DFT results

When 3R-silver indium oxide (on the r2SCAN structure) is calculated with G0W0 from r2SCAN, the calculated minimum direct energy gap is 2.77 eV. In the lab, it shows a smallest direct gap of 3.0 eV (3-layer polytype, powder, diffuse reflectance).
When alpha-sodium metathioantimonite (on the r2SCAN structure) is calculated with r2SCAN with independent particles and HSE06's gap, where absorption reaches 1 per μm, the calculated Eg^opt is 1.88 eV. As measured, it has a band gap of 1.73 eV (monoclinic, powder, 300 K, UV-Vis diffuse reflectance).